crystal  space group  system  method  remark  result  experimental value
MoWSn₂S₈  P3m1, no. 156  -  rev-vdW-DF2  -  a-axis length 3.382 Å; length of lattice vector c 24.30 Å; density ρ 5.337 g/cc; average nearest-neighbor distance ⟨dNN⟩ 2.511 Å; smallest first-neighbour distance of molybdenum 2.464 Å; longest Mo bond length in the first coordination shell 2.466 Å  -
In₅Al₃Pd₂Ce  Cm, no. 8  (100) in-plane biaxial strain of -3%  GGA-PBEsol  -  a-axis length 12.39 Å; unit cell dimension b 4.537 Å; length of lattice vector c 9.113 Å; density ρ 7.575 g/cc; average nearest-neighbor distance ⟨dNN⟩ 2.666 Å; smallest first-neighbour distance of aluminum 2.504 Å  -
Fe₄V₃  I4/mmm, no. 139  (001) in-plane biaxial strain of -1%  GGA-PBEsol  doubtful  a-axis length 2.848 Å; length of lattice vector c 19.79 Å; density ρ 7.780 g/cc; average nearest-neighbor distance ⟨dNN⟩ 2.434 Å; smallest first-neighbour distance of iron 2.429 Å; longest Fe bond length in the first coordination shell 2.930 Å  -
RuRbS₂  C2/c, no. 15  external pressure of 3 GPa  r²SCAN  -  a-axis length 6.901 Å; unit cell dimension b 11.00 Å; length of lattice vector c 5.435 Å; density ρ 4.398 g/cc; average nearest-neighbor distance ⟨dNN⟩ 2.495 Å; smallest first-neighbour distance of rubidium 3.270 Å  -
GaSc₄YN₆  P2/m, no. 10  uniaxially strained by +1.5% along [100]  r²SCAN  -  a-axis length 5.646 Å; unit cell dimension b 3.197 Å; length of lattice vector c 7.877 Å; density ρ 4.935 g/cc; average nearest-neighbor distance ⟨dNN⟩ 2.232 Å; smallest first-neighbour distance of nitrogen 2.202 Å  -
SnCu₂MgTe₄  I4̄2m, no. 121  -  r²SCAN  -  a-axis length 6.228 Å; length of lattice vector c 12.36 Å; density ρ 5.406 g/cc; average nearest-neighbor distance ⟨dNN⟩ 2.641 Å  -
α-tungsten monoboride  -  (110) in-plane biaxial strain of +1%  r²SCAN  -  a-axis length 3.139 Å; length of lattice vector c 17.07 Å; density ρ 15.37 g/cc; average nearest-neighbor distance ⟨dNN⟩ 2.101 Å; smallest first-neighbour distance of boron 1.892 Å; longest B bond length in the first coordination shell 1.892 Å  unstrained WB (I41/amd): a = 3.116, c = 16.91 Å, density 15.2 g/cm³ (298 K)
Bi₂Sb₂Te₃  R3̄m, no. 166  -  r2SCAN+rVV10  -  a-axis length 4.376 Å; length of lattice vector c 42.22 Å; density ρ 7.429 g/cc; average nearest-neighbor distance ⟨dNN⟩ 3.049 Å  -
Pt3S2Te2Se2  -  sheet  r²SCAN  -  a-axis length 3.726 Å; unit cell dimension b 19.29 Å; average nearest-neighbor distance ⟨dNN⟩ 2.475 Å; z_max − z_min of the atomic positions 3.301 Å; smallest first-neighbour distance of platinum 2.385 Å; longest Pt bond length in the first coordination shell 2.687 Å  -
VZrHf₂N₄  Pmmm, no. 47  external pressure of 9 GPa  r²SCAN  -  a-axis length 3.161 Å; unit cell dimension b 4.440 Å; length of lattice vector c 6.221 Å; density ρ 10.56 g/cc; average nearest-neighbor distance ⟨dNN⟩ 2.194 Å; smallest first-neighbour distance of vanadium 2.180 Å  -
Mo₂NbS₃Se₃  P3m1, no. 156  uniaxially strained by -0.5% along [11̄00]  r2SCAN+D3(BJ)  -  a-axis length 3.278 Å; length of lattice vector c 18.76 Å; density ρ 5.857 g/cc; average nearest-neighbor distance ⟨dNN⟩ 2.463 Å; smallest first-neighbour distance of sulfur 2.415 Å; longest S bond length in the first coordination shell 2.443 Å  -
Sn₂In₅  C2/m, no. 12  -  GGA-PBEsol  -  a-axis length 10.79 Å; unit cell dimension b 4.749 Å; length of lattice vector c 7.119 Å; density ρ 7.435 g/cc; average nearest-neighbor distance ⟨dNN⟩ 3.254 Å; β (conventional cell) 96.29 °  -
RuMo4Ni  P3m1  at 10 GPa  r²SCAN  -  a-axis length 2.692 Å; length of lattice vector c 13.54 Å; density ρ 10.62 g/cc; average nearest-neighbor distance ⟨dNN⟩ 2.652 Å; smallest first-neighbour distance of molybdenum 2.602 Å; longest Mo bond length in the first coordination shell 2.900 Å  -
Al₅Cu₂  R3̄m, no. 166  (0001) in-plane biaxial strain of -0.8%  r²SCAN  -  a-axis length 2.755 Å; length of lattice vector c 45.63 Å; density ρ 4.352 g/cc; average nearest-neighbor distance ⟨dNN⟩ 2.633 Å; smallest first-neighbour distance of copper 2.582 Å; longest Cu bond length in the first coordination shell 2.755 Å  -
C₄H₆I₂N₂Zn  Cmcm, no. 63  -  r2SCAN+D3(BJ)  -  a-axis length 8.641 Å; unit cell dimension b 11.05 Å; length of lattice vector c 10.61 Å; density ρ 2.631 g/cc; average nearest-neighbor distance ⟨dNN⟩ 1.360 Å; smallest first-neighbour distance of hydrogen 1.088 Å  a = 8.705, b = 11.391, c = 10.512 Å (220 K, diffraction, on the paper's own axes)
ZnTiSc₂N  P4/mmm, no. 123  uniaxially strained by -3% along [001]  r²SCAN  -  a-axis length 4.397 Å; length of lattice vector c 4.017 Å; density ρ 4.644 g/cc; average nearest-neighbor distance ⟨dNN⟩ 2.278 Å; smallest first-neighbour distance of titanium 2.008 Å; longest Ti bond length in the first coordination shell 2.008 Å  -
CrAl  P4/nmm  -  r²SCAN  -  a-axis length 2.974 Å; length of lattice vector c 5.818 Å; density ρ 5.098 g/cc; average nearest-neighbor distance ⟨dNN⟩ 2.492 Å  -
Y₅S₇  C2/m, no. 12  -  r²SCAN  -  a-axis length 12.85 Å; unit cell dimension b 3.810 Å; length of lattice vector c 11.61 Å; density ρ 4.042 g/cc; average nearest-neighbor distance ⟨dNN⟩ 2.716 Å; β (conventional cell) 104.7 °  density 4.18 g/cm³ (X-ray)
Al₅Ni₃IrRu  P1, no. 1  -  r²SCAN  -  a-axis length 3.978 Å; unit cell dimension b 6.047 Å; length of lattice vector c 6.567 Å; density ρ 7.444 g/cc; average nearest-neighbor distance ⟨dNN⟩ 2.435 Å  -
AgNiI4  C2  -  GGA-PBEsol  -  a-axis length 8.538 Å; unit cell dimension b 10.97 Å; length of lattice vector c 6.008 Å; density ρ 5.563 g/cc; average nearest-neighbor distance ⟨dNN⟩ 2.511 Å; β (conventional cell) 134.3 °  -
Ni₂ZrHfSi₄  P4mm, no. 99  external pressure of 6 GPa  r²SCAN  -  a-axis length 3.635 Å; length of lattice vector c 8.724 Å; density ρ 7.195 g/cc; average nearest-neighbor distance ⟨dNN⟩ 2.461 Å; smallest first-neighbour distance of zirconium 2.738 Å; longest Zr bond length in the first coordination shell 2.938 Å  -
SnCd₂La₅  I4/mcm, no. 140  (001) in-plane biaxial strain of -1.2%  r²SCAN  -  a-axis length 8.714 Å; length of lattice vector c 13.51 Å; density ρ 6.722 g/cc; average nearest-neighbor distance ⟨dNN⟩ 3.260 Å; smallest first-neighbour distance of lanthanum 3.270 Å; longest La bond length in the first coordination shell 3.488 Å  -
NdNaO₂  R3̄m, no. 166  external pressure of 3 GPa  GGA-PBEsol  -  a-axis length 3.476 Å; length of lattice vector c 16.20 Å; density ρ 5.854 g/cc; average nearest-neighbor distance ⟨dNN⟩ 2.378 Å; smallest first-neighbour distance of oxygen 2.334 Å; longest O bond length in the first coordination shell 2.511 Å  -
CO₂ (carbon dioxide)  R3̄c, no. 167  -  r2SCAN+rVV10  doubtful  a-axis length 9.672 Å; length of lattice vector c 11.96 Å  -